crystal & symmetry & method & bulk modulus [GPa] & measured \\
\hline
rhombohedral CrInO₃ & R3̄ & r2SCAN & 201 & - \\
orthorhombic thulium manganite & - & r2SCAN & 180 & - \\
tetragonal ordered Mg₀.₅Zn₀.₅SiAs₂ & I4̄ & r2SCAN & 71 & - \\
orthorhombic AlPdBa & Pbcm & r2SCAN & 40 & - \\
rhombohedral ScYSe₂ & R3m & r2SCAN+rVV10 & 87 & - \\
orthorhombic Nb₄SiTe₄ & Pbam & r2SCAN+rVV10 & 30 & - \\
La3Hg & P63/mmc & PBEsol & 44 & - \\
rhombohedral Zn₂SnO₄ (zinc orthostannate) & R3̄ & r2SCAN & 102 & Zn2SnO4 (inverse cubic spinel, Fd-3m): bulk modulus 150 GPa (300 K, high-pressure synchrotron powder XRD) \\